* Mg₆Zn₂Te₇Se (Imm2): GGA-PBEsol a 8.402 Å, lattice parameter b 11.34 Å, lattice parameter c 8.428 Å, volumetric mass density 5.163 g/cc, mean nearest-neighbour distance 2.678 Å, shortest center-to-vertex distance in the Mg coordination polyhedron 2.593 Å
* InAlAsP (Pm): SevenNet-0 (machine-learned potential) lowest ω_opt(Γ) (< 0 if imaginary) 59.94 cm^-1
* tungsten molybdenum nitride (W₃Mo₅N₈) (P3̄m1): GGA-PBEsol volume per atom 9.9 Å3/atom
* SnGeO₄ (P2₁2₁2): SevenNet-0 (machine-learned potential) formation energy from the elements -1.61 eV atom⁻¹
* Zr₂SiN₃ (P3̄m1): GGA-PBEsol (remark: without LO-TO splitting) maximum zone-center phonon frequency (no LO-TO splitting) 657 cm^-1
* InGaPAs (R3m), under uniaxial strain of +1.5% in the [0001] direction: r²SCAN lowest ω_opt(Γ) (< 0 if imaginary) 65.89 cm^-1
* InGaSb2 (P3m1): SevenNet-l3i5 (machine-learned potential) arithmetic mean of the Voigt and Reuss shear moduli 14.46 GPa, E_Hill 38.04 GPa, single-crystal elastic constant C11 56.55 GPa, single-crystal elastic constant C12 26.85 GPa, single-crystal elastic constant C13 20.81 GPa, single-crystal elastic constant C33 58.27 GPa
* indium gallium phosphide (In₃GaP₄) (Pmm2), (001) plane strained biaxially by +1.5%: r²SCAN direction-averaged hole mass mh (harmonic mean) 0.190 m_e
* bismuth iridium niobium sulfide (BiIr₂NbS₈) (Pmn2₁): r²SCAN+D3(BJ) formation energy from the elements -0.66 eV atom⁻¹
* potassium lead tin bromide (K₂PbSnBr₆) (P4/mmm): HSE06@PBE computed direct gap Eg,dir 1.616 eV
* barium strontium zirconium oxide (BaSrZr₂O₆) (P4/mmm), (001) plane strained biaxially by +0.75%: GGA-PBE strain perpendicular to the (001) plane -0.370 %
* manganite (HMnO₂), under 4 GPa pressure: MS2 conduction-band effective mass 1.63 m_e
* Cd₃ZnS₃Se (P3m1): HSE06@PBE computed direct gap Eg,dir 1.972 eV
* cubic LaCoO3 (Pm-3m): r²SCAN a 3.813 Å, volumetric mass density 7.365 g/cc, mean nearest-neighbour distance 2.064 Å, shortest center-to-vertex distance in the Co coordination polyhedron 1.906 Å, maximum first-shell bond length around cobalt 1.906 Å [measured: a = 3.82 Å (diffraction); LaCoO3 (R-3c): density = 7.28 g/cm³ (298 K, theoretical density from lattice constants)]
* 4H-silicon (P6₃/mmc): CHGNet 0.3.0 (machine-learned potential) arithmetic mean of the Voigt and Reuss shear moduli 44.05 GPa, E_Hill 110.5 GPa, single-crystal elastic constant C11 134.0 GPa, single-crystal elastic constant C12 48.19 GPa, single-crystal elastic constant C13 40.66 GPa, single-crystal elastic constant C33 146.7 GPa [measured: Si (Fd-3m): shear modulus = 65 GPa, Young's modulus = 169 GPa (along cantilever length)]
* Mg₃ZnS₂Se₂ (P3m1), at the lattice parameters of Cd₃ZnS₂Se₂: HSE computed electronic band gap 2.93 eV
* WRuIrCo intermetallic (Pmmm): GGA-PBEsol volume per atom 13.2 Å3/atom
* barium lead tin oxide (BaPbSn₂O₆) (P4/mmm), (001) plane strained biaxially by +1.6%: SevenNet-0 (machine-learned potential) E_strain 6.427 meV per atom, average in-plane normal stress (+ tensile, − compressive) 4.340 GPa
* cubic perovskite barium titanium oxide: GGA-PBE (remark: doubtful) direction-averaged hole mass mh (harmonic mean) 1.185 m_e
* cesium vanadium sulfide (Cs₄V₂S₅) (Cm), (010) plane strained biaxially by -2.4%: PET-OMat-S (machine-learned potential) E_strain 2.923 meV per atom, average in-plane normal stress (+ tensile, − compressive) -0.418 GPa
* germanium oxide (GeO₂) (Pccn): CHGNet 0.3.0 (machine-learned potential) volume per atom 16.5 Å3/atom [measured: GeO2 (P42/mnm): volume = 9.23 Å³/atom (diffraction)]
* NiCuAl₄ intermetallic (P4/mmm): GGA-PBEsol (remark: doubtful: the k-mesh, or the interpolation on it, may be too coarse) density of states within about 0.2 eV of the Fermi energy 0.338 states/eV per atom
* platinum nickel silicide (PtNiSi₂) (Pmn2₁): GGA-PBEsol density of states within about 0.2 eV of the Fermi energy 0.265 states/eV per atom
* GeBi₂Te₄ (R3̄m): r²SCAN+rVV10 direction-averaged hole mass mh (harmonic mean) 0.169 m_e
* tin(II) fluoride (SnF₂) (P4₁2₁2), starting from the P212121 structure: LDA (remark: doubtful: it includes the strain energy of another functional's geometry) relative energy vs. the P41212 polymorph 0.04 meV per atom
* PbGeO2 (Cm), at 8 GPa: rev-vdW-DF2 (remark: doubtful) direction-averaged hole mass mh (harmonic mean) 2.063 m_e
* gallium aluminum antimonide (GaAl₄Sb₅) (Cm): r²SCAN (remark: doubtful: it includes the strain energy of another functional's geometry) formation energy from the elements -0.25 eV atom⁻¹
* CoCl2 (I-42d): GGA-PBE (remark: not the ground state) single-crystal elastic constant C44 7.35 GPa, highest spin moment of any atom 2.464 Bohr magnetons, polycrystalline Poisson's ratio ν (Hill average) 0.232, polycrystalline longitudinal elastic wave velocity vl 2.296 km s⁻¹, transverse wave speed cT in a polycrystalline solid 1.357 km s⁻¹, Debye characteristic temperature from elastic data 147.7 K [measured: CoCl2 (rhombohedral, R-3m): ordered moment = 3.1 μB (for Co, neutron diffraction)]
* Rb₂NbPAs (Immm): GGA-PBEsol computed electronic band gap 0.00 eV
* fluorite-type Al2Pt (Fm-3m): vdW-DF-cx density of states within about 0.2 eV of the Fermi energy 0.396 states/eV per atom, mean carrier speed at the Fermi energy 9.877 10⁵ m/s
* lithium niobium bismuth oxide (Li₂NbBiO₆) (R3̄), (0001) plane strained biaxially by +4.5%: HSE06@PBE computed direct gap Eg,dir 2.308 eV
* Zn₂SnGeO₆ (R3), biaxially strained by +1.6% in the (0001) plane, cell otherwise fixed: HSE06@PBE computed electronic band gap 2.91 eV